Computed values

YTaO4 (No. 119), biaxial ε∥ = +2.4%, (001) plane by GGA-PBEsol → mean atomic volume 14.9 Å^3/atom [experiment: unstrained YTaO4 (P2/c): volume 12.22 Å³/atom (diffraction)]
Ti2Sn3S5Se5 (No. 156), biaxial ε∥ = -1.5%, (0001) plane by PBE+D3(BJ) → mean atomic volume 22.0 Å^3/atom
Cd4HgS5 (P3m1), P3m1 order with 10% unlike pairs by GGA-PBEsol → mean atomic volume 25.0 Å^3/atom
Cd3SSeTe (No. 156) by SCAN → mean atomic volume 29.4 Å^3/atom